First-principles data

DFT (PBEsol) run on Li3BrICl in Cc, +1.5% biaxial strain in the (100) plane, other dimensions held finished: E_strained − E_unstrained = 1.610 meV atom⁻¹, half-trace of the in-plane stress tensor (compression negative) = 0.664 GPa
PET-MAD-S 1.6 (machine-learned potential) run on Na2InI3 in Immm (remark: without LO-TO splitting) finished: highest phonon wavenumber at q = 0 (without LO–TO splitting) = 140 cm-1
PET-MAD-S 1.6 (machine-learned potential) run on AgZrZn2 in P4/mmm finished: elastic constant C44 = 62.54 GPa, isotropic Poisson ratio (VRH) = 0.351
r2SCAN meta-GGA run on MgCdHg2Se4 in I-42m, -0.8% uniaxial strain along [100] finished: lowest optical phonon frequency at Γ (imaginary shown as negative) = 21.82 cm-1
HSE06 hybrid DFT run on AlB2-type MnB2 in P6/mmm, +2.25% shear strain between [0001] and [11-20] finished: calculated bandgap = 0.00 eV; vs measured: unstrained MnB2 (P6/mmm): band gap = 0 eV (a metal, no gap)
TPSS run on L10 AuCu, -1% uniaxial strain along [110] finished: volume = 14.5 Å³/atom; vs measured: unstrained AuCu (P4/mmm): volume = 14.39 Å³/atom (diffraction)
r2SCAN meta-GGA run on K2CaMgAs2 in P-4m2 finished: CBM effective mass = 0.20 mₑ
r2SCAN meta-GGA run on Cu2Al in C2/m, on the lattice of Ag2Al finished: lowest optical phonon frequency at Γ (imaginary shown as negative) = 45.88 cm-1
r2SCAN+rVV10 run on Ti3VCr2N6 in C2/m finished: enthalpy of formation = -1.50 eV/atom
AM05 run on YZnSbO in P4/nmm (remark: doubtful: the gap is so narrow that the bands may be inverted) finished: reciprocal of the direction-averaged inverse hole effective mass = 0.292 mₑ
PBEsol+D3(BJ) run on KNO2 in Cm finished: enthalpy of formation = -1.16 eV/atom; vs measured: formation enthalpy = -370.2 kJ/mol (monoclinic, 298 K)
r2SCAN+D3(BJ)-ATM run on In2BiSbS6 in Pmn21 finished: enthalpy of formation = -0.65 eV/atom
SevenNet-0 (machine-learned potential) run on Sc2Zr2Ag in I4/mmm finished: bulk elastic modulus = 72 GPa
HISS run on ordered PbSe0.5Te0.5 in P4/nmm, +2.4% biaxial strain in the (001) plane, other dimensions held (remark: without LO-TO splitting) finished: highest phonon wavenumber at q = 0 (without LO–TO splitting) = 130 cm-1
HSE06 hybrid DFT run on Hf2Mo in Cmcm, +2% uniaxial strain along [010] finished: volume = 20.2 Å³/atom
DD-r2SCANH run on GaPOS3 in P1, -1.2% uniaxial strain along [001] finished: calculated lowest direct bandgap = 5.039 eV